First-principles data

[r²SCAN] HfZrMoTe6 in P3m1 (remark: doubtful: it includes the strain energy of another functional's geometry): enthalpy of formation = -0.67 eV/atom
[r²SCAN] MgZnCd2TeSe3 in Cm: enthalpy of formation = -0.85 eV/atom
[PET-OMat-S (machine-learned potential)] AcZn2PAsN3 in Cm: enthalpy of formation = -0.58 eV/atom
[PET-OMAD-S (machine-learned potential)] Pb6ZnS2Se5 in R3m: enthalpy of formation = -0.36 eV/atom
[AM05] Cd5HgS4Se2 in P-3m1 (remark: doubtful: it includes the strain energy of another functional's geometry): enthalpy of formation = -0.43 eV/atom
[r²SCAN] V2PdAuS4 in P-3m1: enthalpy of formation = -0.85 eV/atom
[SevenNet-0 (machine-learned potential)] ZrZn5Ga in P4/mmm (remark: doubtful: it relaxed to a cell whose proportions differ from the given one's by over 8%): enthalpy of formation = -0.09 eV/atom
[PET-OMat-S (machine-learned potential)] AuAl3P4 in P3m1: enthalpy of formation = -0.37 eV/atom
[r²SCAN] GaAl5P3As3 in P3m1: enthalpy of formation = -0.64 eV/atom
[r²SCAN] Ba2MgS3 in Immm: enthalpy of formation = -2.03 eV/atom
[SCAN+rVV10] Cd2In2O5 in R3m (remark: doubtful: it includes the strain energy of another functional's geometry): enthalpy of formation = -1.53 eV/atom
[AM05] ScInZn2Rh2O8 in C2/m: enthalpy of formation = -1.58 eV/atom
[GGA-PBEsol] PbSn2Se2Te in P3m1: enthalpy of formation = -0.42 eV/atom
[HSE] Pd2NiSn4 in R-3m: enthalpy of formation = -0.42 eV/atom
[r²SCAN] tilasite (CaMgAsO4F): enthalpy of formation = -2.73 eV/atom
[MACE-MPA-0 (machine-learned potential)] W2Ti3C5 in P-6m2: enthalpy of formation = -0.28 eV/atom
[PET-OMAD-S (machine-learned potential)] rock-salt boron phosphide: enthalpy of formation = 0.49 eV/atom [observed: BP (F-43m): formation enthalpy -115.5 kJ/mol (298 K, fluorine combustion calorimetry)]
[PET-OMAD-S+D3(BJ) (machine-learned potential)] Ca2BeSbBi in Cmc2_1: enthalpy of formation = -0.67 eV/atom
[LDA] yttrium fluoroselenide in P6_3/mmc: enthalpy of formation = -3.05 eV/atom
[SCAN+rVV10] calcium fluorosilicate in Fm-3m: enthalpy of formation = -3.78 eV/atom [observed: CaSiF6 (tetragonal): formation enthalpy -3.659 eV/atom (298.15 K)]
[HSE] AuCu5 in P-62m: enthalpy of formation = -0.02 eV/atom
[MACE-MPA-0 (machine-learned potential)] Nb8Cu2AlIn in P422: enthalpy of formation = 0.05 eV/atom
[r²SCAN] Zn5OSe4 in I-4m2: enthalpy of formation = -0.91 eV/atom
[GGA-PBEsol] Cr2Ni3Pt3 in Fmmm: enthalpy of formation = -0.14 eV/atom